strontium manganite (R-3m) | r2SCAN+U | mean atomic volume 11.9 Å^3/atom; vs experiment: SrMnO3 (P63/mmc): volume 11.64 Å³/atom (diffraction)
Tl4Sr8PdNb10WO40 (P4/m) | r2SCANh | formation energy -2.78 eV atom⁻¹
Mg2Ni2O9Ta2 (P-3c1) | r2SCANh | magnetic moment per atom 0.00 μ_B/atom
pyrochlore lanthanum hafnium oxide | DFT-HSE06 | theoretical min. direct gap 5.95 eV | ρ 7.96 g/cm^3 | energy above the convex hull of competing phases -66 meV per atom; vs experiment: density 7.84 g/cm³ (pyrochlore)
AgNa2O6TaZn2 (C2/m) | DFT-r2SCAN | ρ 6.78 g/cm^3 | energy above the convex hull of competing phases 107 meV per atom | atomization energy per atom 4.65 eV atom⁻¹
Hf3IrSi3 (C2/m) | DFT-r2SCAN | mean atomic volume 16.6 Å^3/atom
Li2Na2O6TeZn (Fddd) | DFT-HSE06 | mean atomic volume 11.1 Å^3/atom
Na4Mg4RhBi3 (C2/m) | DFT-r2SCAN | theoretical min. direct gap 0.51 eV
Be4HfO6 (I-42m) | DFT-r2SCAN | mean atomic volume 8.0 Å^3/atom
AsLiSeSi (Pca21) | r2SCAN+rVV10 | mean atomic volume 22.0 Å^3/atom
HfNPbTi (P-6m2) | DFT-r2SCAN (remark: the magnetic order is undecided) | magnetic moment per atom 0.00 μ_B/atom
O5RaSn2 (C2/c) | DFT-HSE06 | mean atomic volume 17.1 Å^3/atom
δ-Al3FeSi2 (Pbcn) | DFT-r2SCAN | bulk modulus B 126 GPa
N10Si3Sn2Zn5 (310) (I-4) | r2SCAN+rVV10 (remark: may be polar) | surface formation energy 2.30 J/m2
C8Mg3Ti13 (Pm-3m) | DFT-r2SCAN | bulk modulus B 140 GPa
La8LuSc7SbAsSe12S8Br2 (P1), (10-2) surface | DFT-r2SCAN (remark: may be polar) | surface formation energy 0.70 J/m2